Simulation summary

crystal; symmetry; system; functional; remark; result; expt.
NdB6; Pm-3m; -; DFT-r2SCAN; -; formation energy -0.55 eV/atom; formation enthalpy = -327 kJ/mol (at 298 K)
tetragonal LiAsTeO6; P4_2nm; -; DD-r²SCANH with spin-orbit coupling; -; excess of the least direct gap over the band gap by DD-r2SCANH 0.00 eV; -
trigonal Hf3Sn2C2; P-3m1; -; DFT-r2SCAN; -; volume 17.3 Å³/atom; -
cubic Au2In2SeF6; Fd-3m; -; DFT-r2SCAN; -; "density 7.43 g/cm³; energy above competing phases 87 meV/atom; cohesive energy 3.72 eV/atom"; -
monoclinic Zr3Fe5Al; C2/m; -; DFT-r2SCAN; -; "shear modulus 79 GPa; Young's modulus 196 GPa"; -
tetragonal Sr4NiPd3B4N4; P-42m; -; DFT-r2SCAN; -; formation energy -0.94 eV/atom; -
Ti2Si3S; Cmcm; -; DFT-r2SCAN; -; "mean surface energy of the equilibrium shape 0.91 J/m²; share of the equilibrium shape on its main form of face 55 %; flatness of the equilibrium shape 2.76; elongation of the equilibrium shape 1.06; sphericity of the equilibrium shape 0.78; formation energy of a 5 nm particle -0.666 eV per atom"; -
hexagonal Nb3AsS3(21-30) slab; P6_3/m; -; r²SCAN+rVV10; -; work function 4.92 eV; -
tetragonal CdBeTe2; I-42d; -; r²SCAN+rVV10; -; "density 5.63 g/cm³; cohesive energy 3.03 eV/atom"; -
Re3TcC2; Pmc21; -; DFT-r2SCAN; -; formation energy -0.09 eV/atom; -
tetragonal TlInSe2; -; -; r²SCAN+rVV10; -; magnetic moment 0.00 μB/atom; -
tetragonal Ir2HgAl3(001) slab; P4/nmm; slab: large; RPBE; -; "adsorption energy of O by RPBE 2.08 eV; adsorption energy of OOH by RPBE 4.04 eV; adsorption energy of O less that of OOH by RPBE -1.96 eV"; -
trigonal Mg2Sn5Te8(0001) slab; P-3m1; -; DFT-r2SCAN; -; surface energy 0.06 J/m2; -
cubic Ba4Sr4Zn4TaW3O24; P-43m; -; DFT-r2SCAN; -; "density 7.26 g/cm³; energy above competing phases 32 meV/atom; cohesive energy 5.71 eV/atom; states at Fermi level 0.26 per eV per atom"; -
rhombohedral Zr3B4C; R-3m; -; DFT-r2SCAN; -; "density 6.21 g/cm³; energy above competing phases 29 meV/atom; cohesive energy 7.20 eV/atom; states at Fermi level 0.10 per eV per atom"; -
GdYBiSc3O6(O2)3; P1; -; DFT-r2SCAN; -; volume 12.1 Å³/atom; -
rhombohedral Lu8Zr7N6; R3m; -; DFT-r2SCAN; -; "density 9.20 g/cm³; energy above competing phases 28 meV/atom; cohesive energy 6.07 eV/atom; states at Fermi level 0.46 per eV per atom"; -
cubic CoNi3H4; Pm-3m; -; DFT-r2SCAN; -; bulk modulus 186 GPa; -
trigonal NiPd4Cu; P-3m1; -; DFT-r2SCAN; -; volume 13.9 Å³/atom; -
monoclinic CsSc17Hf8Se28S14; C2/m; -; r²SCAN+rVV10; -; "share of the equilibrium shape on its main form of face 76 %; flatness of the equilibrium shape 5.68; elongation of the equilibrium shape 1.21; formation energy of a 5 nm particle -1.789 eV per atom"; -
monoclinic GaAl(BO3)2; P2/c; neutral V_O center; DFT-r2SCAN; -; change of the net moment by a vacancy 0.00 μB; -
hexagonal LiV2Al2C; P6_3/mmc; -; r²SCAN+rVV10; the magnetic order is undecided; magnetic moment 0.09 μB/atom; -
orthorhombic SmWN3; Pna2_1; -; DFT-HSE06; 4f levels left out; "calculated least direct gap 2.02 eV; calculated band gap with spin-orbit coupling 1.99 eV"; -
orthorhombic CaPdPb2; Cmcm; -; DFT-r2SCAN; -; magnetic moment 0.00 μB/atom; -